DFT results

Formula, Space group, System, Method, Remark, Result, experiment
SnGeSi4N8, Pm, "+3% biaxial strain in the (001) plane, other dimensions held", GGA-PBE, doubtful, strain-induced change in total energy 27.35 meV per atom, -
InAlSb2, P-4m2, -, LDA, -, unit cell dimension a 4.454 angstrom; lattice parameter c 6.270 angstrom; crystal density 5.144 g/cm³; average nearest-neighbor distance 2.696 angstrom; shortest In nearest-neighbour distance 2.781 angstrom; longest In bond length in the first coordination shell 2.781 angstrom, -
WPt₂S₆, -, freestanding sheet, GGA-PBEsol, -, ΔEf -0.08 eV/atom, -
WMoO₆, Imma, under biaxial strain of -1.5% in the (001) plane, HSE06@PBE, -, calculated lowest direct band-gap energy E_dir 1.783 eV, -
Ti₂CN, R3̄m, +2.4% axial strain in the [11̄00] direction, GGA-PBEsol, -, calculated energy band gap 0.00 eV, -
TiS₂, P3̄m1, -, LDA, -, density of states N(E) averaged over approximately EF ± 0.2 eV 0.215 states/eV per atom; ⟨vF⟩ 3.913 10⁵ m/s, -
MnFeNi₆, P4/mmm, +1.2% axial strain in the [001] direction, GGA-PBE, -, ⟨ε⊥⟩ -0.418 %, -
cubic spinel CuCr₂O₄, -, under biaxial strain of -0.75% in the (111) plane, PET-OMat-S (machine-learned potential), -, mean atomic volume 10.7 Å3/atom, "unstrained CuCr2O4 (I41/amd): volume 10.10 Å³/atom (293 K, diffraction)"
NbSnS₄, P6̄m2, -, LDA, -, mean atomic volume 19.2 Å3/atom, -
antifluorite Rb₂S, Fm3̄m, pressurized to 1 GPa, GGA-PBEsol, -, "lowest zone-centre optic mode frequency (negative when imaginary) 88.19 cm-1; relative permittivity εr (electronic contribution, averaged over directions) 3.302; orientationally averaged refractive index in the long-wavelength limit 1.817; optical birefringence (extraordinary minus ordinary) 0.000", -
In₂Al₅As₅Sb₂, R3m, under biaxial strain of +2% in the (0001) plane, PET-OMat-S (machine-learned potential), -, mean atomic volume 27.8 Å3/atom, -
MnBi₂Te₄, R3̄m, -1.5% axial strain in the [112̄0] direction, LDA, -, mean atomic volume 29.9 Å3/atom, unstrained MnBi2Te4 (R-3m): volume 31.69 Å³/atom (diffraction)